Computed values

Calculations on neutral v_La (next to 9 Te) in La4SbTe7 [P-4m2, No. 115] (24-atom simulation cell) with r²SCAN yield an average outward displacement of the defect's nearest neighbors of 0.017 Å and a maximum displacement of a host atom from its unrelaxed position of 0.137 Å.
With HSE, we obtain for the (010) surface plane of ordered Ga0.5Al0.5P0.5Sb0.5 [Cm, No. 8] (8.2 Å thick film) an ionization potential of 5.26 eV.
With r²SCAN, we obtain for a neutral Si vacancy (4-fold site) in Ca2Cu4ZnSi3 [P-4m2] (30-atom cell) an electronic density of states near the Fermi level (within about 0.4 eV) of 0.408 states/eV per atom.
Calculations on CsSnSb [C2/m] with HSEsol yield an electronic density of states near the Fermi level (within about 0.4 eV) of 0.105 states/eV per atom.
Calculations on C_S (3-fold site) in Al5S8 [F-43m, No. 216] (sublattice concentration 1/32) with GGA-PBEsol yield a ΔE_sub of 1.55 eV.
With HISS, we obtain for the (001) surface plane of scheelite-type scandium orthovanadate [I41/a, No. 88] (5.3 Å thick film) a theoretical minimum vertical band gap of 5.507 eV. Experiment gives bulk ScVO4 (I41/amd) an optical gap of 3.49 eV (77 K, lowest band of the luminescence excitation spectrum).
With BEEF-vdW, we obtain for In_Mn in Heusler MnCo2Sn (sublattice concentration 1/8) an electronic density of states near the Fermi level (within about 0.4 eV) of 0.485 states/eV per atom, an electron spin polarization in an energy window around EF of 32.03 %, a cell spin magnetic moment of 36.46 Bohr magnetons and a maximum site-projected spin moment of 3.262 Bohr magnetons.
With TM, we obtain for rock-salt ScS [Fm-3m] an electronic density of states near the Fermi level (within about 0.4 eV) of 0.539 states/eV per atom.
Calculations on a neutral Nb interstitial in Li7NbO6 [R3] (28-atom cell) with revTPSS yield a cell spin magnetic moment of 1 Bohr magnetons and a maximum site-projected spin moment of 0.729 Bohr magnetons.
Calculations on ZrTaCSn [P-3m1, No. 164] with GGA-PBEsol yield a bulk elastic modulus of 158 GPa.
With GGA-PBEsol, we obtain for an ultrathin sheet of ScAgP2Se6 an ionization potential of 5.61 eV.
Calculations on AgAuTe [C2/m] with GGA-PBEsol yield an electronic density of states near the Fermi level (within about 0.4 eV) of 0.222 states/eV per atom.
With PBEsol+D3(BJ), we obtain for neutral v_Au in K2AuAgO4 [Amm2, No. 38] (32-atom simulation cell) a cell spin magnetic moment of 2.97 Bohr magnetons and a maximum site-projected spin moment of 0.486 Bohr magnetons.
With r²SCAN, we obtain for Bi_Cu in güggenite (MgCu2O3) (12.5% Bi doping) an electronic density of states near the Fermi level (within about 0.4 eV) of 0.370 states/eV per atom.
Calculations on Cd4As5P3 [P1] with GGA-PBEsol yield a formation enthalpy of -0.03 eV/atom.
With AM05, we obtain for a neutral Li interstitial in SrCaSiO4 [P21/m] (28-atom cell, from the pure elements) (remark: doubtful: it includes the strain energy of another functional's geometry) a ΔEf of 1.38 eV.
Calculations on a sheet of HgPH3 [P21/m] (3 layers) with TASK yield an ionization potential of 4.99 eV.
Calculations on Si_Al in RuCu3Al4 [P4/mmm, No. 123] (sublattice concentration 1/16) with r²SCAN yield a ΔE_sub of 0.86 eV.
Calculations on neutral B_i in Ag6Zn6Sn [C2/m, No. 12] (26-atom simulation cell) with r2SCAN+SOC yield an electronic density of states near the Fermi level (within about 0.4 eV) of 0.240 states/eV per atom.
With r²SCAN, we obtain for NiSn4Sb5 [Fmmm, No. 69] a theoretical energy gap of 0.00 eV.
With PET-OMAD-S (machine-learned potential), we obtain for ordered Mg0.2Zn0.8S0.6Te0.4 [R3m, No. 160] a V/N of 23.3 Å3/atom.
Calculations on Sb_Si (next to 1 Mo, 5 Si and 4 W) in TaW2Mo2Si10 [I4/mmm, No. 139] (2.5% Sb doping) with GGA-PBEsol yield an electronic density of states near the Fermi level (within about 0.4 eV) of 0.177 states/eV per atom.
With HSE, we obtain for a neutral Zn interstitial in Mg2CdZn5O8 [P3m1] (48-atom cell) a theoretical largest spacing between adjacent energy levels near the Fermi level of 1.427 eV and a theoretical E_LUMO − E_HOMO of 1.427 eV.
With HSE, we obtain for the (10-11) surface of AlB2-type YB2 [P6/mmm] (20.5 Å film) a theoretical energy gap of 0.00 eV. Experimentally, bulk YB2 (P6/mmm) has a band gap of 0 eV (metallic, no gap).